DFT results

Ir2TiGa (Fm-3m) by DFT-LDA -> volume 14 Å³ per atom
Co2Ni3Pd (#10) by DFT (PBEsol) -> density of states within about 0.2 eV of the Fermi level 1.145 states/eV per atom, spin polarisation near the Fermi level -71.81 %, largest spin moment on one atom 1.766 μB
ordered In0.6Ga0.4P0.8As0.2 (#119) by DFT (PBEsol) -> hole mass (harmonic mean over directions) 0.115 m_e
ordered Mg0.25Hg0.25Zn0.5Te (#38) by CHGNet 0.3.0+D3(BJ) (machine-learned potential) -> volume 31 Å³ per atom
C18H14O2S2 (#2), pressurized to 4 GPa by r²SCAN+rVV10 (remark: doubtful) -> mean electron effective mass 0.89 electron masses
Li2S6SiTl2 (#9) by DFT (PBEsol) -> formation energy -0.7 eV per atom
α-PbO (P4/nmm) by HSE06 hybrid DFT -> theoretical band gap 1.9 eV [experiment: band gap 1.94 eV (300 K, optical absorption)]
ordered Mg0.25Cd0.5Hg0.25S (#156), cell parameters taken from MgCd2HgSe4 by r2SCAN meta-GGA -> bulk modulus 32 GPa